Simulation summary

monoclinic C2H8FN4O4P (Cc), ε_[001] = -0.8%, uniaxial | r²SCAN+D3(BJ) | volume 9.1 Å³/atom; vs lab value: unstrained C2H8FN4O4P (Cc): volume 9.40 Å³/atom (120 K, diffraction)
cubic B1 Rh3 Ta1 (Pm-3m) | DFT (r2SCAN) | density 12.32 g/cm³ | mean distance to the nearest neighbour 2.204 Å | lattice constant a 4.070 Å | mean distance from the Ta site to its 12 nearest neighbours 2.878 Å
rhombohedral Ca1 Se2 Y1 (R-3m) | MS0 | density of states within about 0.2 eV of the Fermi level 0.362 states/eV per atom | mean Fermi velocity 6.347 10⁵ m/s
tetragonal Bi1 K1 O6 Ru2 (P4/mmm) | DFT (PBEsol) | bulk modulus 198 GPa
tetragonal Ir1 Pt1 (I41/amd) | vdW-DF2 | bulk modulus 213 GPa; vs lab value: Ir0.5Pt0.5 (fcc solid solution, Fm-3m): bulk modulus 321 GPa (300 K, synchrotron XRD in diamond anvil cell)
monoclinic C4H4FN3O (P21/c), at 6 GPa | r²SCAN+D3(BJ) | hole mass (harmonic mean over directions) 4.148 m_e
Ba3RuO5 (Immm) | MACE-MPA-0 (machine-learned potential) | volume 17.3 Å³/atom
monoclinic Al1 Ge3 Mo1 V1 (Cm) | DFT-LDA (remark: doubtful: it includes the strain energy of another functional's geometry) | energy of formation -0.22 eV/atom
orthorhombic ordered MgSe0.125Te0.875 (Pmm2) | CHGNet 0.3.0 (machine-learned potential) | volume 33.5 Å³/atom
rhombohedral As1 Bi3 Te6 (R3m) | SCAN+rVV10 (remark: doubtful: the gap is so narrow that the bands may be inverted) | mean electron mass 0.10 m_e
cubic Ag1 La1 Pd4 (F-43m) | DFT (r2SCAN) | density 10.12 g/cm³ | mean distance to the nearest neighbour 2.838 Å | lattice constant a 7.613 Å | mean distance from the Pd site to its 6 nearest neighbours 2.692 Å
orthorhombic N1 O2 Y1 Zr1 (I212121), at 8 GPa | DD-PBE0 | calculated smallest direct gap 4.065 eV